| Formula | Space group | Case | Functional | Volume [Å³/atom] | expt. |
|---|---|---|---|---|---|
| KBaZrNbO6 | F-43m | +1.6% biaxial strain in the (001) plane | PBEsol | 14.0 | - |
| WTeO6 | P4mm | - | SevenNet-l3i5 (machine-learned potential) | 14.2 | - |
| MgZnSSe | P3m1 | - | LDA | 22.3 | - |
| 4H diamond (carbon) | - | - | AM05 | 5.6 | C (Fd-3m): volume 5.67 Å³/atom (313 K, diffraction) |